At the HSE06@PBE level, ordered GeS₀.₂₅Te₀.₇₅ [No. 6] (+2.25% (001) biaxial strain) shows a calculated lowest direct band-gap energy E_dir of 0.780 eV.

At the DFT (LDA) level, TaGeC₂ [No. 186] (remark: without LO-TO splitting) shows a highest phonon wavenumber at q = 0 (without LO–TO splitting) of 653 1/cm.

According to DFT-PBEsol, AgNiY₂Mg [No. 65] (+1.5% (100) biaxial strain) has an a-axis length of 10.55 Å, a lattice parameter b of 11.31 Å, a lattice parameter c of 3.663 Å, a density of 5.601 g/cc, a mean nearest-neighbour (NN) spacing of 2.789 Å and a minimum first-shell coordination distance d_min of Ni of 2.527 Å.

At the AM05 level, YNi5 [P6/mmm] shows a ΔEf of -0.31 eV/atom. Experimentally, it has a formation enthalpy of -204.6 kJ/mol (298 K, experimental value quoted from Pasturel et al.).

According to MACE-MPA-0 (machine-learned potential), HgCd2ZnO4 [P3m1] has a bulk modulus K of 91 GPa.

At the DFT (r2SCAN) level, ReCrO₆ [No. 123] (at a pressure of 2.5 GPa) shows a total density of states (TDOS) at EF of 0.285 states/eV per atom.

According to WC, a freestanding sheet of InSb₃Te₆ (remark: doubtful) has an EA of 4.67 eV.

According to DFT-PBEsol, InAl2AsSb2 [Cm] (on the lattice of GaAl2AsSb2) has a bulk modulus K of 72 GPa.

At the DFT-PBE level, PbAuNd [No. 194] shows a magnetic moment of 1.27 μ_B/atom.

At the DFT (LDA) level, TiVN₂ [No. 164] shows a bulk modulus K of 327 GPa.

At the DFT (r2SCAN) level, WTi2VSe8 [Cmm2] shows an electronic density of states near the Fermi level (within about 0.4 eV) of 0.502 states/eV per atom, a spin polarization near EF of 53.10 % and a maximum local spin moment of 1.922 μ_B.

At the DFT-PBEsol level, a freestanding sheet of As₂Se₃ (arsenic triselenide) shows an EA of 3.82 eV.

According to DFT-PBEsol, ordered K₀.₄Na₀.₆Br [No. 139] (lattice fixed to that of K₂Na₃Cl₅) has a static relative permittivity of 5.4.

At the GLLB-SC level, rhombohedral Al4C3 [R-3m] (+1.6% biaxial strain in the (0001) plane, other dimensions held) shows a harmonic mean of the directional hole effective masses of 0.718 m_0.

At the DFT (LDA) level, YScIn2N4 [P1] shows an atomic volume of 12.4 Å³/atom.

At the DFT-PBE level, Al7P6As [Cm] (remark: doubtful) shows an electron band mass of 0.32 m_0.

At the DFT-PBEsol level, IrCS4 [P21/c] shows a minimum first-shell coordination distance d_min of C of 1.573 Å and a longest center-to-vertex distance in the C coordination polyhedron of 1.573 Å.

According to DFT (r2SCAN), SnZrSr₂O₆ [No. 123] has a calculated lowest direct band-gap energy E_dir of 3.805 eV.

According to DFT-PBEsol, HgCdZnSe₃ [No. 156] has a modulus of rigidity (Hill average) of 17.12 GPa, a modulus of elasticity (Hill average) of 46.46 GPa, an elastic stiffness constant C11 of 78.75 GPa, an elastic stiffness constant C12 of 40.80 GPa, an elastic stiffness constant C13 of 38.89 GPa and an elastic stiffness constant C33 of 94.28 GPa.

At the WC level, WTaB₂ [No. 166] shows an electronic density of states near the Fermi level (within about 0.2 eV) of 0.347 states/eV per atom and an average vF of 5.143 10⁵ m/s.

At the DFT-PBEsol level, Zr₂LaKO₆ [No. 123] (lattice fixed to that of KLaTi₂O₆) shows a mean nearest-neighbour (NN) spacing of 2.092 Å and an average nearest-neighbor distance at the 6-coordinate Zr site of 1.963 Å.

At the DFT (LDA) level, In₄NPAs₂ [No. 8] (+2.4% (001) biaxial strain) shows an E_strain of 8.069 meV atom⁻¹ and an average in-plane normal stress (+ tensile, − compressive) of 2.269 GPa.

According to DFT-PBEsol, GeSi₂N₄ [No. 11] (remark: doubtful: it includes the strain energy of another functional's geometry) has a ΔEf of -0.82 eV/atom.

At the DFT (r2SCAN) level, TiSiO₄ (titanium orthosilicate) [No. 44] shows a density of 1.847 g/cc, a mean nearest-neighbour (NN) spacing of 1.663 Å, an a-axis length of 5.606 Å, a lattice parameter b of 9.605 Å, a lattice parameter c of 9.347 Å and an average nearest-neighbor distance at the 4-coordinate Ti site of 1.804 Å.